Compound; Space group; System; Method; Remark; Result; expt.
chalcopyrite silver indium sulfide; I4̄2d; -; DFT-PBE; -; volume 25.2 Å³ per atom; volume 24.16 Å³/atom (diffraction)
ordered Ge₀.₅Si₀.₅O₂; P4̄2₁m; (100) surface, film thickness 8.7 Å; DFT-PBE; -; ionization potential 8.35 eV; -
YCBr; C2/m; sheet, 1 layer; DFT (LDA); -; work function 4.94 eV; -
rock-salt ZrN; Fm-3m; S substituting for N, 1 in 16; DFT-PBE; doubtful: it includes the strain energy of another functional's geometry; substitution energy 2.42 eV; -
WGeSi; Cmmm; (100) surface, 9.3 Å film; vdW-DF2; -; theoretical band gap 0.00 eV; -
TaNbCN; P3m1; (0001) biaxial strain, ε∥ = -0.5%; DFT-PBE; -; "lattice constant a 3.020 Å; lattice constant c 5.512 Å"; -
NaCl-type strontium selenide; -; -; DFT-PBE; -; bulk modulus 41 GPa; bulk modulus 45 GPa
Al4GeO8; C2/m; -; MACE-MPA-0 (machine-learned potential); -; lowest optical phonon at the zone centre (negative if imaginary) 156.9 cm⁻¹; -
TiPtSi; F-43m; (110) surface, 8.3 Å film; HSEsol; -; ionization potential 4.52 eV; -
scandium nitride; I4/mmm; neutral nitrogen vacancy defect (Vac_N), N-rich chemical potentials, 32 atoms per supercell, biaxial ε∥ = +1.6% in (001); DFT-PBEsol; -; formation energy 3.55 eV; -
potassium chloride; Immm; neutral chlorine vacancy defect (Vac_Cl), biaxial ε∥ = -1% on (110), 32 atoms/cell; DFT-PBE; -; "net spin moment of the cell 1 μB; largest spin moment on one atom 0.204 μB"; -
chalcopyrite AgGaSe2; I-42d; Mn substituting for Ag, 1 in 8; DFT-PBE; -; "lattice constant a 6.016 Å; lattice constant c 11.41 Å; mean distance from the doped site to its 4 nearest neighbours 2.564 Å; change in volume per atom 0.359 %"; -
Al₃Co; Pm3̄m; -; PW91; -; theoretical band gap 0.00 eV; -
ZrTiO4; P2/c; (001) surface, 7.6 Å film; DFT (LDA); -; electron affinity 3.81 eV; -
PdSeS; Pca21; -; rev-vdW-DF2; doubtful; density of states within about 0.4 eV of the Fermi level 0.196 states/eV per atom; -
MnNiTe2; P-3m1; (10-10) surface, 3.5 Å film; WC; -; work function 4.50 eV; -
B₆N₃AsP₂; P31m; (101̄0) surface, film thickness 8.7 Å; DFT-PBE; -; electron affinity 3.92 eV; -
GaAlB2N4; Cm; (010) surface, 4.2 Å film; PBE+D3(BJ); doubtful: it includes the strain energy of another functional's geometry; surface energy 1.79 J/m²; -
HfNbO4; P-4m2; -; DFT-PBEsol; -; volume 10.5 Å³ per atom; -
aluminum monosulfide; -; sheet; r2SCAN+D3(BJ); -; electron affinity 3.87 eV; -
ordered Ge₁.₅Si₁.₅N₄; P6̄; substitutional indium on the germanium site (In_Ge), substitution level 1/6; MACE-MPA-0+D3(BJ) (machine-learned potential); -; substitution energy 2.63 eV; -
Al₆As₄SbP; C222; -; DFT-r2SCAN; -; "lattice constant a 5.729 Å; lattice constant b 17.15 Å; lattice constant c 5.728 Å"; -
delta-hafnium nitride; -; (001) surface, film thickness 6.8 Å; DFT (LDA); -; surface energy 1.88 J/m²; -
MoGeSi; I4mm; neutral silicon on the molybdenum site (Si_Mo), 27-atom cell, chemical potentials of the pure elements; PET-OMat-S (machine-learned potential); -; formation energy 4.12 eV; -
W₃Au; Fm3̄m; -; DFT-r2SCAN; -; density of states within about 0.4 eV of the Fermi level 0.966 states/eV per atom; -
CuAgGa₂Se₄; I4̄; substitutional palladium on the copper site (Pd_Cu), substitution level 1/4; MACE-MPA-0 (machine-learned potential); -; substitution energy 0.54 eV; -
ordered TiNiGe₀.₂₅Si₀.₇₅; Pm; substitutional silver on the nickel site (Ag_Ni) (site 1 of 4), dopant: Ag, 25%; DFT-PBE; doubtful: the average over energy may be far from the value at the Fermi level itself, and can even change the other way; density of states within about 0.4 eV of the Fermi level 0.569 states/eV per atom; -
ferroelectric lithium niobate; -; -; DFT-PBE; -; volume 10.9 Å³ per atom; volume 10.62 Å³/atom (300 K, diffraction)
YSc2AlN4; Pmm2; -; DFT-r2SCAN; -; formation energy -1.78 eV per atom; -
CoNi2S4; I41/amd; Bi substituting for Co, 1 in 4; DFT-PBE; -; "lattice constant a 6.790 Å; lattice constant c 9.752 Å; mean distance from the doped site to its 4 nearest neighbours 2.595 Å; change in volume per atom 8.677 %"; -
γ-gallium selenide; R3m; sheet, 1 monolayer; DFT (LDA); -; theoretical band gap 1.88 eV; GaSe (R3m): band gap 2.3 eV (film, doped, 3 layers, 77 K, Scanning tunnelling spectroscopy)
PtAu3; C2/m; (010) surface, 8.5 Å film; DFT-PBEsol; -; surface energy 1.52 J/m²; -